Calculated properties

Crystal & Space group & Method & Result & observed \\
\hline
Ni12AgSb3 & P4/mmm & r²SCAN & nickel 3d density of states at the Fermi energy per eV per nickel atom 0.55; silver 4d density of states at the Fermi energy per eV per silver atom 0.10; antimony 5s density of states at the Fermi energy per eV per antimony atom 0.022; antimony 5p density of states at the Fermi energy per eV per antimony atom 0.21 & - \\
CuScSnS$_{3}$ & #62 & r²SCAN & n(S 3p) per atom summed over filled states 4.8; centroid of the occupied S 3p PDOS (E$_{VBM}$ = 0) -3.44 eV & - \\
VS$_{2}$ (vanadium disulfide) & #186 & r2SCAN+rVV10 & optical absorption per unit volume of a small spherical particle in water between 400 and 700 nm 16 μm²/μm³; optical absorption per unit volume of a small spherical particle in water between 700 and 1350 nm 5.3 μm²/μm³ & - \\
C2H3CuN4S & P21/c & r2SCAN+rVV10 & K/G 2.02; longitudinal elastic wave velocity (v$_{l}$) 4.14 km/s; S-wave velocity V$_{S}$ 2.26 km/s; mean acoustic wave velocity 2.52 km/s; characteristic Debye temperature Θ 346 K; theoretical minimum κ$_{L}$ 1.0 W m⁻¹ K⁻¹ & - \\
Cs$_{2}$RbAg$_{3}$P$_{2}$ & #166 & r2SCAN+rVV10 & electron band mass 0.52 m0 & - \\
C12H8N6O2S & C2/c & r2SCAN+rVV10 & computed smallest valence-to-conduction band separation at the same k-point 3.12 eV & - \\
La2Ag4ZnAl3 & P-4m2 & r²SCAN & plasma energy ħω_p 4.12 eV; root mean square (RMS) electron velocity on the Fermi surface 4.35 ×10⁵ m/s; ρ$_{0}$ × λ 14.0 ×10⁻¹⁶ Ω m²; minimum plasma energy ħω_p 3.40 eV; maximum Drude plasma frequency 4.43 eV; product of resistivity and electron mean free path along the most favourable axis 11.9 ×10⁻¹⁶ Ω m² & - \\
perovskite-type PrRh₃B & - & r²SCAN & V/N 15 Å³/atom & volume 14.92 Å³/atom (diffraction) \\
alpha-Ti & P63/mmc & r²SCAN & compression modulus 118 GPa & bulk modulus 114 GPa (hcp alpha phase, compression experiment) \\
LiAc$_{3}$Cr$_{2}$O$_{9}$ & #5 & r2SCAN+U & V/N 12 Å³/atom & - \\
SrCaZn$_{2}$As$_{3}$ & #12 & r²SCAN & effective electron mass in the b direction 0.21 m0; m$_{e}$* (2° from c*) 0.27 m0; electron effective mass m$_{e}$* at 2° from a 1.3 m0 & - \\
RbPbMn$_{2}$Cl$_{8}$ & #147 & r2SCAN+U+rVV10 & electron band mass 0.82 m0 & - \\
C$_{31}$H$_{16}$BF$_{13}$N$_{2}$ & #1 & r2SCAN+rVV10 & first-neighbor distance r(C–H) 1.08 Å; first-neighbor distance r(C–F) 1.33 Å; first-neighbor distance r(C–N) 1.35 Å; first-neighbor distance r(B–F) 1.38 Å; C–C nearest-neighbor distance 1.38 Å & - \\
MnCu$_{4}$Au & #47 & r²SCAN & ΔH$_{f}$ 0.0 eV/atom & - \\
HfCoRu$_{2}$B & #123 & r²SCAN & elastic constant C$_{11}$ 479 GPa; elastic constant C$_{12}$ 120 GPa; elastic constant C$_{13}$ 110 GPa; elastic constant C$_{33}$ 450 GPa; elastic constant C$_{44}$ 102 GPa; elastic constant C$_{66}$ 132 GPa & - \\
C$_{12}$H$_{13}$N$_{3}$O$_{5}$ & #2 & r2SCAN+rVV10 & V/N 9 Å³/atom & - \\